{"compound": "Al6PAs2Sb3", "space_group": "P3m1", "method": "r2SCAN meta-GGA", "lowest zone-center optical phonon frequency (negative if imaginary) [cm-1]": 38.86}
{"compound": "bismuth tellurium chloride (BiTeCl)", "system": "two-dimensional (2D) nanosheet, uniaxial ε = -1.6% along the shortest lattice translation", "method": "PBE+D3", "lowest zone-center optical phonon frequency (negative if imaginary) [cm-1]": 96.53}
{"compound": "Ba₂RuSnO₆ (barium ruthenium tin oxide)", "space_group": "#123", "method": "DFT (PBE)", "total magnetic moment per atom [μ_B/atom]": 0.19}
{"compound": "Fe-Mo compound Fe₇Mo", "space_group": "#229", "system": "lattice parameters set to Fe₇Co values", "method": "LDA (VWN)", "total magnetic moment per atom [μ_B/atom]": 1.64}
{"compound": "Pb-Sn compound PbSn", "space_group": "#123", "method": "WC", "heat of formation [eV/atom]": 0.12}
{"compound": "titanium(III) orthophosphate (TiPO₄)", "space_group": "#63", "system": "+1% (010) biaxial strain", "method": "DFT (PBEsol)", "longest O bond length in the first coordination shell [Å]": 1.582, "relative change in the (010) interplanar spacing [%]": -0.870}
{"compound": "HfTa4C5", "space_group": "C2/m", "method": "DFT (PBEsol)", "heat of formation [eV/atom]": -0.76}
{"compound": "Na₂TaNbO₆ (sodium tantalum niobium oxide)", "space_group": "#6", "method": "SevenNet-l3i5 (machine-learned potential)", "heat of formation [eV/atom]": -2.52}
{"compound": "GeMg₂O₄Zn", "space_group": "#160", "method": "SevenNet-l3i5 (machine-learned potential)", "remark": "without LO-TO splitting", "highest phonon wavenumber at q = 0 (without LO–TO splitting) [cm-1]": 573}
{"compound": "LuNbO4", "space_group": "P-4m2", "system": "at 5 GPa", "method": "r2SCAN meta-GGA", "lattice constant a [Å]": 3.529, "lattice parameter c [Å]": 5.269, "calculated density [g cm⁻³]": 8.400, "average nearest-neighbour interatomic distance [Å]": 2.067, "d_min(O–first shell) [Å]": 2.003, "longest O bond length in the first coordination shell [Å]": 2.543}
{"compound": "Pb₂S₂SeSn", "space_group": "#44", "system": "-2% [100] uniaxial strain", "method": "DFT (PBEsol)", "strain-induced change in total energy [meV atom⁻¹]": 2.115, "uniaxial stress (tension positive) [GPa]": -1.247}
{"compound": "GaAlO₃ (gallium aluminum oxide)", "space_group": "#1", "system": "lattice parameters set to InAlO₃ values", "method": "mBJ", "calculated energy band gap [eV]": 3.56, "experiment": "GaAlO3 (alloy, R-3c): band gap = 6.45 eV (film, XPS energy-loss onset)"}